DFT results

[r2SCAN+D3(BJ)] orthorhombic Ti5Pt6W in Cmmm: volume = 15.0 Å³/atom
[MACE-MPA-0 (machine-learned potential)] monoclinic C4H10Cl2N6O4Zn in P21/c: volume = 11.8 Å³/atom [experimental value: volume = 10.23 Å³/atom (diffraction)]
[rMS-RPBEl] trigonal Mg3Co2 in P-3m1: calculated band gap = 0.00 eV
[PBE0-1/3] monoclinic Pd2BaS4 in P21/m, (001) biaxial strain, ε_∥ = +1.6%, ε_⊥ = 0: calculated smallest direct gap = 3.423 eV